* HgSe in R3̄c: r²SCAN+rVV10 ρ 6.23 g/cc, energy relative to competing phases 155 meV per atom, E_coh 1.82 eV per atom [experiment: HgSe (F-43m): cohesive energy = 1.82 eV per atom (298 K); HgSe (sphalerite, F-43m): density = 8.239 g/cm³ (298 K, X-ray density)]
* Ir₂RhMnSi₂ in Pmn2₁: DFT-r2SCAN formation enthalpy -0.70 eV per atom
* MoFeO₄ in P4̄2₁m: r²SCAN+U calculated energy band gap 1.34 eV
* KMgP in P63/mmc: LAK calculated energy band gap 1.94 eV
* Cs₂Te in Fm3̄m: optB86b-vdW ρ 3.80 g/cc [experiment: Cs2Te (Pnma): density = 4.3 g/cm³ (pycnometric)]
* Ru9Zn7Sb8 in Fm-3m: DFT-r2SCAN magnetic moment 0.00 μ_B/atom
* FeF2 in C2/m: PBE+U cell volume per atom 12.8 Å³/atom [experiment: FeF2 (P42/mnm): volume = 12.17 Å³/atom (diffraction)]
* Lu₄O₄TeSe in P4/mmm: rev-vdW-DF2 formation enthalpy -3.04 eV per atom
* TaW4SiB2 in I4/mcm: DFT-PBE magnetic moment 0.00 μ_B/atom
* In₃Au₂CuHf₃ in P4̄m2: DFT-r2SCAN minimum plasma frequency over all directions 0.22 eV, maximum directional plasma frequency ω_p,max 0.26 eV, rms Fermi velocity 1.82 10⁵ m/s, current spin polarisation (positive for majority spin) 0.0 %
* double perovskite OsBa₂NaO₆: DFT-HSE06 bandgap calculated with the HSE06 hybrid functional 1.10 eV
* BeF₂ in I4₁32: DFT-r2SCAN calculated smallest valence-to-conduction band separation at the same k-point 8.97 eV
* PdCs₃H₅ in P4/mbm: DFT-r2SCAN formation enthalpy -0.31 eV per atom
* TlRuLa₃ in Pm3̄m: DFT-r2SCAN cell volume per atom 32.5 Å³/atom
* low-cristobalite AlPO4 in C2221: DFT-r2SCAN electronic dielectric permittivity ε_el (r2SCAN meta-GGA) 2.15 [experiment: AlPO4 (P3221): electronic permittivity = 2.32 (in the basal plane, optical value quoted from Weber's handbook)]
* RbClF₂ in P4/mmm: r²SCAN+rVV10 formation enthalpy -1.84 eV per atom
* Sr₂SI₂ in P3̄m1: DFT-r2SCAN magnetic moment 0.00 μ_B/atom
* PdAs₂ in Pa3̄, compare: elements: DFT-PBEsol PBEsol equilibrium volume 17.85 Å³/atom, PBEsol formation enthalpy ΔH_f at 0 K -0.364 eV per atom [experiment: volume = 17.81 Å³/atom (diffraction)]
* Zn₂Pd in P6₂22: DFT-r2SCAN magnetic moment 0.00 μ_B/atom
* ZrSiO₄ in I4₁/amd: PBE0 cell volume per atom 10.9 Å³/atom [experiment: volume = 10.90 Å³/atom (diffraction)]
* Lu2(CN2)3 in R32: r²SCAN+D3 cell volume per atom 15.0 Å³/atom [experiment: volume = 15.16 Å³/atom (293 K, diffraction)]
* Lu3O3ClF2 in P-3m1: DFT-PBE ρ 7.73 g/cc, energy relative to competing phases 24 meV per atom, E_coh 6.37 eV per atom
* CrCs₂I₄Br in I4mm: r²SCAN+U ρ 4.02 g/cc, energy relative to competing phases 56 meV per atom
* TiZrMg₂O₆ in R3: an optimally tuned hybrid (PBE-based) tuned SR EXX fraction 27.2 %, quadratic spread of the Wannier function used to tune the functional 1.00 Å²